Calculated properties

1. rock-salt ScSb [#225]: MACE-MPA-0 (machine-learned potential) mean atomic volume 25.6 Å³ per atom [observed: volume 25.05 Å³/atom (diffraction)]
2. monoclinic BeGeP2 [#8]: GGA-PBE (remark: doubtful: the gap is so narrow that the bands may be crossed or inverted) calculated E_g 0.05 eV
3. Ta [Im-3m], neutral Ta interstitial, 32-atom cell: r²SCAN DOS within ~0.4 eV of E_F 1.002 states/eV per atom
4. tetragonal SiGeO4 [#109], (110) slab, t_film = 8.6 Å: GGA-PBEsol ionisation energy 8.45 eV
5. orthorhombic SnGeO4 [#65], (100) slab, t_film = 12.9 Å: DFT-LDA ionisation energy 8.29 eV
6. rhombohedral CdMgSSe [#160], (11-20) slab, t_film = 8.4 Å: GGA-PBE ionisation energy 6.17 eV
7. cubic TiCo [#221], (110) slab, t_film = 12.5 Å: GGA-PBEsol (remark: doubtful) magnetic moment per atom 0.10 μB per atom
8. hexagonal MnSb [#194]: r²SCAN magnetic moment per atom 1.87 μB per atom [observed: saturation moment per atom 1.75 μB]